[MACE-MPA-0 (machine-learned potential)] tungsten molybdenum boride WMoB4 in P-3m1, under biaxial strain of +1.2% in the (0001) plane: strain energy per atom = 5.227 meV atom⁻¹, mean in-plane stress (negative in compression) = 7.396 GPa
[DFT-LDA] MoWSSe3 in P3m1, uniaxial strain ∥ [0001]: -3%: orientationally averaged effective hole mass (harmonic average) = 0.777 m0
[PBE+D3(BJ)] Sc2Te3 (scandium(III) telluride) in R-3m: V/N = 28.4 A^3/atom; vs lab value: Sc2Te3 (Fddd): volume = 29.41 Å³/atom (298 K, diffraction)
[EAM (force field)] intermetallic CoNi2Pd in P3m1: V/N = 12.2 A^3/atom
[optB86b-vdW] rhombohedral lanthanum ferrite in R-3c, ferromagnetic: electronic density of states near the Fermi level (within about 0.2 eV) = 0.582 states/eV per atom, degree of spin polarisation around E_F = -65.30 %, largest local spin magnetic moment μ_spin = 2.520 μB; vs lab value: LaFeO3 (Pnma): ordered moment = 4.6 μB (for Fe)
[HSE06 hybrid DFT] ScSbTe3, 2D sheet: E_vac − E_VBM = 5.39 eV
[r2SCAN meta-GGA] Al2BN3 in P63mc: orientationally averaged effective hole mass (harmonic average) = 0.829 m0
[PBE+U] RbV2F7 in Cmmm: V/N = 13.8 A^3/atom
[DFT (PBE)] intermetallic MnFe3 in R-3m: total magnetic moment per atom = 1.76 μ_B/atom
[PBE+D3(BJ)] ZrSe2 (zirconium diselenide) in P-3m1, under 3 GPa pressure: bulk modulus = 56 GPa
[PET-OMAD-S+D3(BJ) (machine-learned potential)] indium gallium selenide In3GaSe4 in P3m1, uniaxial strain ∥ [0001]: +0.5% (remark: without LO-TO splitting): highest phonon wavenumber at q = 0 (without LO–TO splitting) = 261 1/cm
[PET-MAD-S 1.6 (machine-learned potential)] ZrTi3Si4 in Pmmm: bulk modulus = 123 GPa
[SCAN] InGaAsSb in Pmm2, under biaxial strain of +1.5% in the (010) plane: V/N = 29.1 A^3/atom
[PET-MAD-S 1.6 (machine-learned potential)] intermetallic Ru3Pt in Imm2: E_form = 0.04 eV atom⁻¹
[r2SCAN meta-GGA] wolframite-type scandium niobate, under biaxial strain of -1% in the (001) plane: theoretical band gap = 4.00 eV; vs lab value: unstrained ScNbO4 (monoclinic wolframite-type, P2/c): band gap = 4.8 eV (powder, UV-vis diffuse reflectance)
[DFT-LDA] wurtzite GaAs in P63mc: theoretical direct band gap = 0.450 eV; vs lab value: GaAs (F-43m): band gap = 1.42 eV (300 K)